DFT results

EAM (force field) run on Ni7Au (space group P4/mmm), -1.5% (001) biaxial strain finished: energy relative to the unstrained cell = 3.170 meV/atom, mean in-plane stress, positive in tension = -3.032 GPa
GGA-PBEsol run on sidorenkite (Na3MnCPO7), [001] axis strained uniaxially by -2% finished: largest spin moment on one atom = 4.474 μB, energy relative to the unstrained cell = 1.636 meV/atom, uniaxial stress, positive in tension = -2.059 GPa
PET-OMat-S (machine-learned potential) run on Mg2GeSiN4 (space group I-4), at 10 GPa finished: volume = 10.8 Å³/atom
GGA-PBE run on AuAlO2 (space group R-3m) finished: hole mass (harmonic mean over directions) = 0.455 m_e, shear modulus (Hill average) = 72.00 GPa, Young's modulus (Hill average) = 189.3 GPa, elastic constant C11 = 289.4 GPa, elastic constant C12 = 90.21 GPa
GGA-PBE run on ZrTiSe3Te, sheet (remark: doubtful) finished: work function = 5.03 eV
GGA-PBE run on KFe2As2 (space group I4/mmm) finished: lattice constant a = 3.735 Å, lattice constant c = 14.23 Å, density = 5.028 g/cm³, mean distance to the nearest neighbour = 2.552 Å [experiment: a = 3.842 Å]
PET-OMAD-S (machine-learned potential) run on Ti3PtSi4 (space group Pm), +0.75% biaxial strain in the (010) plane finished: energy relative to the unstrained cell = 1.295 meV/atom, mean in-plane stress, positive in tension = 1.710 GPa
EAM (force field) run on FeCoPtNi5 (space group P4/mmm) finished: volume = 11.2 Å³/atom
HSE06 hybrid DFT run on yttrium tantalate (space group P-4m2) finished: computed smallest direct gap = 4.412 eV [experiment: YTaO4 (C2/c): band gap 5.0 eV (transmittance)]
GGA-PBE run on Zn4SSeTe2 (space group Pm), at 1.5 GPa finished: electron effective mass = 0.10 m_e
GGA-PBE run on Nb3SnS8, sheet finished: computed band gap = 0.00 eV
SevenNet-0 (machine-learned potential) run on TiCuAl2 (space group P4/mmm) finished: elastic constant C44 = 49.84 GPa, Poisson's ratio (Hill average) = 0.353, longitudinal speed of sound in a polycrystal = 6.126 km/s, transverse speed of sound in a polycrystal = 2.921 km/s, elastic Debye temperature = 397.8 K
GGA-PBE run on iridium monosilicide (space group P213) (remark: without LO-TO splitting) finished: highest zone-center phonon = 350 cm-1
DFT-LDA run on Ge3Si2C (space group I-4m2) finished: bulk modulus = 103 GPa
PET-OMat-S+D3(BJ) (machine-learned potential) run on lithium sulfide (space group Fm-3m), at 4 GPa finished: volume = 13.3 Å³/atom [experiment: Li2S (Fm-3m) at ambient pressure: volume 15.62 Å³/atom (diffraction)]
GGA-PBEsol run on rock-salt CrN (space group Fm-3m) (remark: not the ground state) finished: density = 6.560 g/cm³, mean distance to the nearest neighbour = 2.029 Å, lattice constant a = 4.058 Å, mean distance from the Cr site to its 6 nearest neighbours = 2.029 Å [experiment: density 6.1 g/cm³ (NaCl type, X-ray density, X-ray powder diffraction), a = 4.14 Å (cubic B1 rocksalt, paramagnetic, 300 K)]